DFT results

We ran PBEsol on CuS (space group P42/mmc) (uniaxially strained by +0.8% along [100]) (remark: doubtful) and found that its mean transverse strain is -0.093 %.
We ran LAK on an isolated sheet of Pt2ZrTiS8 and found that its hole mass (harmonic mean over directions) is 0.657 m_e.
When MgZn2O3 (space group Cm) (uniaxially strained by +1% along [010]) is calculated with PBE, the hole mass (harmonic mean over directions) is 0.695 m_e, the energy relative to the unstrained cell is 0.428 meV/atom and the uniaxial stress, positive in tension is 1.199 GPa.
When Ni3Pd (space group Cmmm) is calculated with LDA, the net moment is 0.44 μB per atom. In experiments on Ni0.75Pd0.25 (alloy, Fm-3m), the saturation moment per atom is 0.59 μB.
When CoAg2Cu (space group Pmm2) ((001)-plane biaxial strain: +1.5%) is calculated with EAM (force field), the energy relative to the unstrained cell is 3.051 meV/atom and the mean in-plane stress, positive in tension is 2.212 GPa.
We ran PBE on HfMoN2 (space group Imm2) and found that its volume is 11.0 Å³ per atom.
When a sheet of InGaSe2 is calculated with PBEsol, the lattice constant a is 3.861 Å, the lattice constant b is 20.13 Å, the mean distance to the nearest neighbour is 2.516 Å, the height between the outermost atoms is 5.287 Å, the shortest distance from Ga to its first shell of neighbours is 2.453 Å and the longest distance from Ga to its first shell of neighbours is 2.602 Å.
We ran HSE06 on α-quartz GeO2 (space group P3121) (remark: doubtful: it includes the strain energy of another functional's geometry) and found that its energy relative to the P3221 structure is 0.04 meV/atom.